First-principles data

DFT (PBE) predicts that HfZr2TiN4 [P4/mmm] has an atomic volume of 11.5 Å^3/atom. DFT-LDA predicts that rutile (TiO2) has an atomic volume of 10.1 Å^3/atom. In the lab, TiO2 (P42/mnm) shows a volume of 10.41 Å³/atom (diffraction).